Computed values

TM predicts that TiS2 in R-3m (remark: doubtful: the gap is so narrow that the bands may be crossed or inverted) has a calculated smallest valence-to-conduction band gap at the same k-point of 0.528 eV.
HSE06 gives trigonal Cd2Hg2Se3Te in P3m1 a calculated smallest valence-to-conduction band gap at the same k-point of 0.202 eV.
B3LYP predicts that In2Al3P5 in R3m has a calculated smallest valence-to-conduction band gap at the same k-point of 2.782 eV.
HSE06 gives tetragonal Cs2InCl5 in P4/mmm a calculated smallest valence-to-conduction band gap at the same k-point of 4.433 eV.
HSE06 gives Sr3Ca5Ni2S12 in R32 a calculated smallest valence-to-conduction band gap at the same k-point of 1.057 eV.
HSE06 gives BeMg3S2Se2 in R3m (-0.75% biaxial strain in the (10-10) plane) a calculated smallest valence-to-conduction band gap at the same k-point of 3.555 eV, a hole conductivity effective mass (directional harmonic mean) of 0.633 m₀, an elastic strain energy of 0.702 meV per atom and an average of the two in-plane principal stresses (tension taken as positive) of -0.647 GPa.
HSE06 gives Ca3SiO in Pnma (+1% biaxial strain in the (010) plane) a calculated smallest valence-to-conduction band gap at the same k-point of 0.596 eV, an elastic strain energy of 1.741 meV per atom and an average of the two in-plane principal stresses (tension taken as positive) of 1.419 GPa. As measured, unstrained Ca3SiO (Pnma) has a band gap of 0.87 eV (powder, diffuse reflectance).
HSE06 gives tetragonal Bi2O3 (bismuth(III) oxide) in P-421c ((001) in-plane biaxial strain of +1%, no out-of-plane cell relaxation) a calculated smallest valence-to-conduction band gap at the same k-point of 2.683 eV. Experimentally, unstrained Bi2O3 (β, tetragonal, P-421c) has a band gap of 2.58 eV.
HSE06 predicts that MgHg5S6 in C222 has a calculated smallest valence-to-conduction band gap at the same k-point of 1.042 eV and a hole conductivity effective mass (directional harmonic mean) of 0.255 m₀.
PBEsol predicts that SnGe2SiS8 in P-4 has a calculated smallest valence-to-conduction band gap at the same k-point of 2.291 eV.
r²SCAN predicts that monoclinic Ca2ZnSb2 in C2/m (remark: doubtful: the gap is so narrow that the bands may be crossed or inverted) has a calculated smallest valence-to-conduction band gap at the same k-point of 0.143 eV.
HSE06+D3 gives In4Te2SeS in R3m (+2.25% biaxial strain in the (0001) plane, other dimensions held) a calculated smallest valence-to-conduction band gap at the same k-point of 0.776 eV, an elastic strain energy of 7.944 meV per atom and an average of the two in-plane principal stresses (tension taken as positive) of 1.639 GPa.
SCAN0 predicts that orthorhombic AlGaS2Te in Pmm2 (shear strain of +3% between the [100] and [001] directions) has a calculated smallest valence-to-conduction band gap at the same k-point of 4.187 eV.
PBEsol predicts that trigonal RaAs2O6 in P-31m (uniaxial [1-100] strain of +0.8%) has a calculated smallest valence-to-conduction band gap at the same k-point of 3.476 eV.
HSE06 gives monoclinic BaSrLaBiO6 in Cm (in the unit cell of BaSrLaTaO6) a calculated smallest valence-to-conduction band gap at the same k-point of 4.167 eV and a median optical transition energy E_med of 9.925 eV.
HSE06@PBE predicts that chalcopyrite magnesium silicon nitride has a calculated smallest valence-to-conduction band gap at the same k-point of 4.975 eV. Experiment gives MgSiN2 (Pna21) a smallest direct gap of 6.35 eV (film, optical transmittance).